When Mn3SeO8 (space group P2) is calculated with r²SCAN (remark: not the ground state), the volume is 9.7 Å³/atom. We ran r²SCAN on Cd₄NbO₉Ta (space group P3c1, no. 158) and found that its volume is 13.1 Å³/atom. When Ir₇Pd₂ (space group P3̄1m, no. 162) is calculated with PBEsol, the volume is 14.1 Å³/atom. In the lab, AuZr3 (Pm-3n) shows a volume of 20.64 Å³/atom (diffraction). When A15 AuZr₃ is calculated with MACE-MPA-0 (machine-learned potential), the volume is 20.6 Å³/atom. We ran r²SCAN+D3(BJ) on Nb₂PtS₆ (space group C2/m, no. 12) and found that its volume is 19.2 Å³/atom. We ran r²SCAN on Ag₂BaSn₃ (space group P6/mmm, no. 191) and found that its volume is 27.0 Å³/atom. We ran PBEsol on ZrIn6 (space group Fm-3m) and found that its volume is 24.6 Å³/atom. When Pb₂S₃Zn (space group Amm2, no. 38) is calculated with SevenNet-0 (machine-learned potential), the volume is 25.2 Å³/atom. When AuRbTe₂Zn (space group Cmme, no. 67) (under biaxial strain of +1.2% in the (010) plane) is calculated with PBEsol, the volume is 32.6 Å³/atom. We ran PBEsol on AuCa₂IO₂ (space group R3̄m, no. 166) and found that its volume is 20.9 Å³/atom. We ran MACE-MPA-0 (machine-learned potential) on Co₂TaTi (space group P2₁/m, no. 11) and found that its volume is 13.8 Å³/atom. When F₆IrNa₂ (space group P3̄1m, no. 162) (under biaxial strain of +0.5% in the (0001) plane) is calculated with PBEsol, the volume is 13.5 Å³/atom. We ran HSE03 on SeZr (space group P6₃/mmc, no. 194) and found that its volume is 19.6 Å³/atom. We ran PBEsol on CuRu₈ (space group I4/mmm, no. 139) and found that its volume is 13.2 Å³/atom. In the lab, Cu2O (Pn-3m) shows a volume of 12.96 Å³/atom (diffraction). When Cu₂O (space group P4₂/mnm, no. 136) is calculated with SevenNet-l3i5 (machine-learned potential), the volume is 11.8 Å³/atom. When ordered Cd₀.₁₂₅Zn₀.₈₇₅Se (space group P3m1, no. 156) is calculated with r²SCAN, the volume is 23.5 Å³/atom. When MnZnZr₂ (space group P4/mmm, no. 123) (P = 7.5 GPa) is calculated with HSE06, the volume is 16.4 Å³/atom. When Cu₃GeP₆Si₂ (space group C2, no. 5) is calculated with SevenNet-l3i5 (machine-learned potential), the volume is 18.4 Å³/atom. When I₃Np (space group P6₃/m, no. 176) is calculated with PBEsol (remark: not the ground state), the volume is 35.8 Å³/atom. We ran r²SCAN on C₅Si₄Zr (space group P3m1, no. 156) and found that its volume is 11.5 Å³/atom. We ran HSE06 on AuGaSr₂ (space group Amm2, no. 38) and found that its volume is 31.3 Å³/atom. When F₆GeLiRb (space group P312, no. 149) is calculated with WC, the volume is 15.8 Å³/atom. When KNbS3 (space group Amm2) is calculated with PBEsol, the volume is 23.0 Å³/atom. When UPt2In (space group I4/mmm) is calculated with PBEsol, the volume is 19.1 Å³/atom.